Simulation summary

At the DFT (r2SCAN) level, the (11$\bar{2}$0) PtNi$_2$CuAl$_6$ surface (No. 156) (6.1 Å film) (remark: doubtful) shows a DOS within ~0.2 eV of E$_F$ of 0.406 states/eV per atom.

At the DFT (LDA) level, AlAg (No. 123) shows a DOS within ~0.4 eV of E$_F$ of 0.361 states/eV per atom, a direction-averaged Drude plasma frequency of 8.749 eV, a free-carrier plasma energy in the ab plane of 8.756 eV, an ω$_p$ ∥ c of 8.734 eV, a ρ$_{0λ}$ averaged over transport directions of 7.794 10⁻¹⁶ Ω m² and a ρ$_{0λ}$ within the basal plane of 7.630 10⁻¹⁶ Ω m².

At the DFT (LDA) level, the (100) surface of IrPtGe2 (Pmn21) (7.3 Å film) shows a work function Φ of 5.02 eV.

At the DFT (r2SCAN) level, Ti$_2$HfCN$_2$ (No. 5) shows a DOS within ~0.4 eV of E$_F$ of 0.345 states/eV per atom.

According to rev-vdW-DF2, substitutional Ru on the Co site in B2 CoAl (12.5% Ru) (remark: doubtful: the average over energy may be far from the value at the Fermi level itself, and can even change the other way) has a DOS within ~0.4 eV of E$_F$ of 0.406 states/eV per atom.

At the EAM (force field) level, the (010) surface of W3Mo (Cmmm) (6.7 Å film) shows a surface energy of 2.47 J m-2.

According to PBEsol+D3(BJ), the (110) cubic GaP surface (5.8 Å film) has an ionization potential of 5.36 eV. In experiments on it, the ionisation energy is 6.01 eV ((110) face).

According to DFT (LDA), a (100)-cut slab of MnP (about 8 Å thick, with Te for the outermost P) has a magnetization M of 0.84 Bohr magnetons per atom.

At the DFT (r2SCAN) level, neutral interstitial Li in Li$_5$VP$_2$O$_9$ (No. 140) (34-atom cell, from the pure elements) (remark: doubtful: it includes the strain energy of another functional's geometry) shows a defect formation enthalpy ΔH$_f$ of -1.01 eV.

At the DFT (PBE) level, AlIn$_3$Sb$_4$ (No. 215) shows a bulk elastic modulus of 40 GPa.

At the DFT (PBEsol) level, the (110) surface of antifluorite K2PtCl6 (Fm-3m) (3.4 Å film) shows a conduction band minimum below the vacuum level of 4.49 eV.

According to PET-MAD-S 1.6 (machine-learned potential), Li$_2$Pd$_2$PtSN$_8$ (No. 12) has a bulk elastic modulus of 126 GPa.

According to WC, a 2D slab of Bi$_2$Sb$_2$SeTe$_5$ has an ionization potential of 5.17 eV.

At the PBE+D3(BJ) level, Mg substituting for Sb (5-fold site) in a sheet of BiSbTe3 (1 in 6) (remark: doubtful) shows a work function Φ of 4.25 eV.

At the DFT (PBE) level, a 2D slab of MnPtSe$_2$S$_2$ shows a conduction band minimum below the vacuum level of 5.21 eV.

According to DFT (PBE), chalcopyrite LiInTe$_2$ (No. 122) has an a of 6.520 Å, a lattice parameter c of 12.77 Å, a density of 4.611 g/cm^3, an average nearest-neighbour interatomic distance of 2.792 Å and a closest atom–atom distance of 2.779 Å. Experiment gives it a = 6.398, c = 12.46 Å (chalcopyrite) and a density of 4.87 g/cm³ (tetragonal).